{"compound": "cubic perovskite BaNbO3", "space_group": "Pm-3m", "method": "PET-MAD-S 1.6 (machine-learned potential)", "volume [Å³ per atom]": 14, "experiment": "volume 13.18 Å³/atom (diffraction)"}
{"compound": "Co3Ga", "space_group": "Immm", "method": "GGA-PBEsol", "volume [Å³ per atom]": 11}
{"compound": "triclinic CaGe2O5", "system": "+2% biaxial strain parallel to (010)", "method": "PET-MAD-S 1.6 (machine-learned potential)", "volume [Å³ per atom]": 12, "experiment": "unstrained CaGe2O5 (P-1): volume 11.35 Å³/atom (diffraction)"}
{"compound": "Cu2GeO4Pb", "space_group": "I222", "method": "MACE-MPA-0 (machine-learned potential)", "volume [Å³ per atom]": 14}
{"compound": "Ga2TiZn", "space_group": "P4/mmm", "method": "r2SCAN meta-GGA", "volume [Å³ per atom]": 15}
{"compound": "Ge2Y", "space_group": "I4_1/amd", "system": "-1% biaxial strain parallel to (001)", "method": "r2SCAN meta-GGA", "volume [Å³ per atom]": 21}
{"compound": "C5W3Zr3", "space_group": "Cm", "system": "-1% biaxial strain parallel to (001)", "method": "rev-vdW-DF2", "volume [Å³ per atom]": 12}
{"compound": "Al3AsIn2Sb4", "space_group": "R3m", "method": "HISS", "volume [Å³ per atom]": 30}
{"compound": "Al3Nb2Ni", "space_group": "P6_3/mmc", "system": "-2.4% biaxial strain parallel to (10-10)", "method": "GGA-PBEsol", "volume [Å³ per atom]": 14}
{"compound": "krypton", "space_group": "Fm-3m", "system": "P = 8 GPa", "method": "BEEF-vdW", "volume [Å³ per atom]": 31}
{"compound": "BiFSrZn", "space_group": "P4/nmm", "system": "+1% biaxial strain parallel to (001)", "method": "r2SCAN meta-GGA", "volume [Å³ per atom]": 23}
{"compound": "CGaMo2 MAX phase", "system": "[11-20] axis strained uniaxially by -0.75%", "method": "GGA-PBEsol", "volume [Å³ per atom]": 13}
{"compound": "Ba4P2S", "space_group": "Fd-3m", "method": "PBE0", "volume [Å³ per atom]": 42}
{"compound": "Al3InP4", "space_group": "Amm2", "system": "-2% biaxial strain parallel to (100)", "method": "WC", "volume [Å³ per atom]": 21}
{"compound": "Cd2MgSe3", "space_group": "Immm", "method": "SCAN+rVV10", "volume [Å³ per atom]": 22}
{"compound": "Cl6In2KY", "space_group": "R3", "method": "r2SCAN meta-GGA", "volume [Å³ per atom]": 33}